Calculated properties

wurtzite-derived Zn$_3$MoN$_4$ by DFT-r2SCAN => calculated widest gap near the Fermi level 2.456 eV, calculated gap between filled and empty levels 2.456 eV
In$_4$NP$_3$ (Pmm2, orthorhombic) by DFT-HSE06 => calculated gap between filled and empty levels 0.106 eV
Y$_3$Si, (010)-oriented film, ~14 Å thick, outermost Y replaced by La by DFT-PBEsol => density of states within about 0.2 eV of the Fermi level 1.304 states/eV per atom
SrPdAuSi$_2$ (I$\bar{4}$m2, tetragonal), (100) facet, slab thickness = 6.5 Å by HISS => work function 3.92 eV
ordered SrAl$_{0.5}$Ga$_{0.5}$P$_2$O$_8$ (C2/m, monoclinic) by SevenNet-0 (machine-learned potential) => volume 13.1 Å³/atom
Fe$_3$Sn (Pm$\bar{3}$m, cubic), (111) facet, slab thickness = 8.6 Å by PBEsol+DMFT => largest lasting moment of a d shell in the paramagnet 2.094 μB, largest instantaneous moment of a d shell 2.489 μB
Ba$_8$Pt$_2$Pd$_3$ (C2/m, monoclinic), neutral vacancy on the Pd sublattice (site 1 of 2), simulation box of 26 atoms by DFT-r2SCAN => density of states within about 0.4 eV of the Fermi level 0.575 states/eV per atom
Zr$_6$PdIn (Pm$\bar{3}$, cubic) by r2SCAN+SOC => density of states within about 0.4 eV of the Fermi level 1.014 states/eV per atom
orthorhombic zinc germanium nitride (Pna2$_1$, orthorhombic), Be substituting for Ge, substituted fraction x = 1/8 by DFT-HSE06 (remark: doubtful: the run may have ended in a false, metastable or unconverged electronic or spin state) => calculated widest gap near the Fermi level 3.096 eV, calculated gap between filled and empty levels 0.000 eV [lab value: undoped ZnGeN2 (beta-NaFeO2-type orthorhombic, Pna21): band gap 3.4 eV (powder, UV-vis diffuse reflectance)]
6H-lead iodide by GLLB-SC => calculated smallest direct gap 3.786 eV [lab value: PbI2 (P-3m1): band gap 2.5 eV (earlier measurements by other methods)]
KAg$_2$ (P6$_3$/mmc, hexagonal), (10$\bar{1}$0) facet, slab thickness = 9.9 Å by DFT (LDA) (remark: doubtful: it includes the strain energy of another functional's geometry) => surface energy 0.63 J/m2
indium antimonide (InSb), (110)-oriented film, ~8 Å thick, outermost Sb replaced by N by DFT-HSE06 (remark: doubtful: this k-mesh is coarse for a metal) => work function 4.36 eV